DFT results

We ran PBEsol+SOC on Sc5Co4Ni (space group P4/mmm) and found that its net magnetic moment μ is 0.10 μ_B/atom.
We ran mBEEF on cubic Mn-Co-Ga compound Mn2CoGa (space group F-43m) (+3.6% biaxial strain in the (001) plane) and found that its net magnetic moment μ is 2.01 μ_B/atom. In experiments on unstrained Mn2CoGa (F-43m), the saturation moment per atom is 0.505 μB (polycrystal, SQUID magnetometry at 5 K in 5 T).
We ran DFT (r2SCAN) on orthorhombic cobalt monosilicide (CoSi) (space group Immm) (on the lattice of RuSi) and found that its net magnetic moment μ is 0.31 μ_B/atom.
We ran r2SCAN+D3(BJ)-ATM on TiVMo2O6 (space group R3) (remark: doubtful) and found that its net magnetic moment μ is 0.10 μ_B/atom.